Benchmark for SrPbSiO4 (P212121)

### Volume
| source | value | notes |
|---|---|---|
| r²SCAN | 14.66 Å³/atom | calculated |
| measured | 14.49 Å³/atom | 293 K, diffraction |